Simulation summary

compound; space group; case; method; remark; result; experimental value
CdHgSSe; R3m; (11-20) facet, 8.5 Å film; PBE; -; VBM depth below vacuum 5.62 eV; -
δ-TiH₂; Fm-3m; -; RPBE; doubtful: it includes the strain energy of another functional's geometry; enthalpy of formation -0.47 eV per atom; formation enthalpy = -144.4 kJ/mol (powder, experimental value quoted from a compilation)
GeHf₃O₈; C2; neutral vacancy on the hafnium sublattice (site 1 of 2), 24-atom cell; PBEsol; -; "cell spin magnetic moment 2 μ_B; largest on-site spin moment 0.289 μ_B"; -
1T-SnS₂; -; sheet, 5 layers; PBE+D3(BJ); -; VBM depth below vacuum 6.59 eV; SnS2 (P-3m1): ionisation energy = 6.54 eV
SnGeSe₂; Pmc2₁; -; LDA; -; enthalpy of formation -0.32 eV per atom; -
In4AlP3Sb2; Cm; neutral Al-on-In antisite (site 2 of 4), 30-atom cell; PBEsol; -; "mean outward displacement of first-shell atoms from the defect site -0.133 Å; largest atomic shift in the host crystal 0.152 Å"; -
Sc4ZrTi2O12; R-3; -; r²SCAN; -; calculated band gap E_g 3.37 eV; -
wurtzite InAs; P63mc; (11-20) surface, 8.5 Å film; PBE; -; calculated smallest direct gap 1.350 eV; InAs (wurtzite, P63mc): band gap = 0.48 eV (nanostructure, 10 K, polarized photocurrent spectroscopy)
cubic CsPbBr₃; Pm-3m; -; r2SCAN+D3(BJ); -; enthalpy of formation -1.64 eV per atom; -
Pb2TeS; P4/mmm; -; WC; doubtful: it includes the strain energy of another functional's geometry; formation energy referenced to the Fm-3m phases of PbS and PbTe 91.23 meV atom⁻¹; -
Mg3ZnGe2O8; P-3m1; -; PBEsol; -; electron effective mass 0.32 m_e; -
NaLiCO3; C2/m; -; PBEsol; doubtful: the cell and its end members may not have kept one structure; formation energy referenced to the C2/m phases of Na₂CO₃ and Li₂CO₃ 56.00 meV atom⁻¹; -
VTaO₄; Pmma; -; PBEsol; -; cell volume per atom 17.8 Å³ per atom; -
Pt₂S₂SeTe; Cm; (010) facet, 3.8 Å film; LDA; -; VBM depth below vacuum 5.03 eV; -
KSbS₂; C2/c; -; HSE06@PBE; -; "calculated largest gap near E_F 2.279 eV; calculated occupied-unoccupied gap 2.279 eV"; band gap = 1.67 eV (polycrystal, 300 K, database entry flagged as not calculated)
Rb₃Cl₂Br; P-6m2; substitutional selenium on the bromine site, 1 in 4; PBE; -; "cell spin magnetic moment 1 μ_B; largest on-site spin moment 0.496 μ_B"; -
Sn2Sb2Se5; Cm; (010) surface, 5.9 Å film; WC; -; conduction band minimum below the vacuum level 3.67 eV; -
beta-CdH₂O₂; -; neutral vacancy on the hydrogen sublattice, 30-atom cell; rev-vdW-DF2; -; "calculated largest gap near E_F 1.591 eV; calculated occupied-unoccupied gap 0.000 eV"; CdH2O2 (P-3m1): band gap = 4.45 eV (nanostructure, 40 nm, optical absorption)
SeS₂; C2; -; MACE-MPA-0+D3(BJ) (machine-learned potential); doubtful: it relaxed to a cell whose proportions differ from the given one's by over 8%; enthalpy of mixing ΔH_mix with respect to pure P3221 selenium and P3221 sulfur 33.87 meV atom⁻¹; -
LiGaS₂; I-42d; substitutional chlorine on the sulfur site, 1 in 16; PBE; -; substitution energy E_sub 1.03 eV; -
In₂TeSe; R3m; -; HSE06@PBE; -; "calculated largest gap near E_F 0.586 eV; calculated occupied-unoccupied gap 0.586 eV"; -
In₃Ga₂P₃As₂; Imm2; -; PBEsol; -; enthalpy of formation -0.24 eV per atom; -
TaWSe₄; P-3m1; neutral hydrogen at an interstitial site, 36-atom cell; r2SCAN+rVV10; -; electronic DOS in a window of about ±0.4 eV centered on the Fermi energy 0.408 states/eV per atom; -
Mo₂CoS₄; C2/m; (110) facet, 9.2 Å film; PET-OMat-S (machine-learned potential); -; surface energy γ 0.78 J m⁻²; -